Simulation summary

GaCo4Fe7 (P-1, No. 2) by r²SCAN → average formation energy E_f for a vacancy set 1.43 eV
SnPtGd (P-62m, No. 189) by r²SCAN (remark: the magnetic order is undecided) → net spin moment 2.4 μ_B/atom
La2C2Se(101) (C2/c, No. 15), slab: large by the study of adsorption in HSE06 (starting from r2SCAN's structures) → E_ads(Cl) from HSE06 -2.15 eV
barium metatantalate (BaTa2O6) (P4/m, No. 83) by HSE06 → computed electronic band gap 3.8 eV; vs measured: BaTa2O6 (orthorhombic): band gap = 4.1 eV
Nb6NaSe8 (P-3, No. 147) by r2SCAN+rVV10 → net spin moment 0.0 μ_B/atom
C8O4Se2 (Pnnm, No. 58) by evGW0 → computed electronic band gap 3.4 eV
ScNiBa2AsO3 (P4/nmm, No. 129) by r²SCAN → incompressibility 90 GPa
Cs2SHI (P21/m, No. 11) by HSE06 → computed electronic band gap 4.5 eV
SnBe2SiAs4 (I-4, No. 82) by r2SCAN+rVV10 → ρ 4.73 g cm⁻³, energy relative to the most stable decomposition products 14 meV per atom, energy of cohesion 3.80 eV per atom
NiLa2Sb2 (P63/mmc, No. 194) by PBEsol → E_f -1.0 eV per atom
K2Pb3I8 (C2/m) by r2SCAN+rVV10 → net spin moment 0.0 μ_B/atom
tetrarooseveltite (bismuth arsenate) by HSE06 → computed lowest direct bandgap 4.55 eV
Hg2Ir2O7 (Fd-3m) by r²SCAN → ρ 11.21 g cm⁻³, energy relative to the most stable decomposition products -39 meV per atom, energy of cohesion 3.87 eV per atom, D(E_F) 0.44 per eV per atom
sodium calcium pyrophosphate (Na2CaP2O7) (P-1, No. 2) by an estimate of Ce³⁺'s light (r2SCAN+U ΔSCF and a learned potential's force constants) → estimated Stokes shift of the Ce³⁺ emission 0.16 eV, predicted full width at half maximum of each of the two Ce³⁺ emission sub-bands at 300 K 161 meV
ZnCd2Se3 (Imm2, No. 44) by r2SCANh → mean atomic volume 27 Å^3/atom
Sc5Sb4Te (Immm) by r²SCAN (remark: 98% if the elements aren't told apart) → dominant facet family's share of the equilibrium crystal shape (ECS) area 65 %
Nb3Gd12SbO28 (C2/m, No. 12) by r²SCAN → E_f -3.5 eV per atom
sodium erbium fluoride (NaErF4) (I41/amd, No. 141), (111) facet by r²SCAN → surface energy σ 0.6 J/m2
Mn3Sr2O8 (R-3m, No. 166) by r²SCAN → incompressibility 133 GPa
Zr16MgAs15 (Im-3m, No. 229) by r²SCAN → incompressibility 120 GPa
Ir2Pd (P-3m1) by r²SCAN → shear modulus μ 149 GPa, modulus of elasticity 384 GPa
CuMnHfSe4 (Imma) by r²SCAN → maximum atomic magnetic moment μ_max 4.04 Bohr magnetons, saturation magnetization 0.30 T, abs(P(E_F)) 96 %, energy advantage of parallel spin alignment over the best alternative arrangement 29 meV per magnetic atom
zinc oxide (ZnO) (F-43m, No. 216), P replacing O by r2SCAN, against HSE06's band edges → donor ionisation energy (E_C − E_D) 1.16 eV, acceptor transition level relative to the valence band maximum 1.99 eV, deepest defect level measured from the nearest band edge 1.16 eV
lead oxalate (PbC2O4) (C2/c, No. 15) by r2SCAN+rVV10 → net spin moment 0.0 μ_B/atom
Cu(C5H3O2N2)(N3) (C2/c, No. 15) by r2SCAN+rVV10 → interlayer sliding barrier 9.85 meV/Å², sliding barrier ΔE_slide (larger value if there are two inequivalent gaps) 9.85 meV/Å²
BeTa2B(100) (P21/m, No. 11) by the study of adsorption in HSE06+D4 (starting from r2SCAN's structures) → H adsorption energy (HSE06+D4) -1.43 eV
Ga3Y5 (P63/mcm, No. 193) by r²SCAN → maximum atomic magnetic moment μ_max 0.08 Bohr magnetons, saturation magnetization 0.05 T, abs(P(E_F)) 1 %
niobium trisulfide-I (P-1, No. 2) by r²SCAN → incompressibility 32 GPa
InSiTe3 (P-31m, No. 162), Tl interstitial by a hydrogen-like model (on r2SCAN+rVV10's band mass) (remark: a hydrogen-like estimate) → HSE06 donor ionization energy 0.02 eV, HSE06 trap depth of the deepest defect level, relative to the nearest band edge 0.02 eV
CuNi9O10 (P-1) by r2SCAN+U → incompressibility 209 GPa
Sb2O9S2 (P41212, No. 92) by r2SCAN+rVV10 → Wulff shape elongation 1, Wulff shape flatness 2.032, dominant facet family's share of the equilibrium crystal shape (ECS) area 54 %, weighted surface energy γ̄ (Wulff shape) 0.45 J/m2, formation energy ΔE_f for a 5 nm crystallite -1.398 eV per atom, Wulff shape sphericity Ψ 0.85
PbFe3(PO4)(SO4)(OH)6 (R3m) by r2SCAN+U → mean atomic volume 10 Å^3/atom; vs measured: volume = 9.90 Å³/atom (diffraction)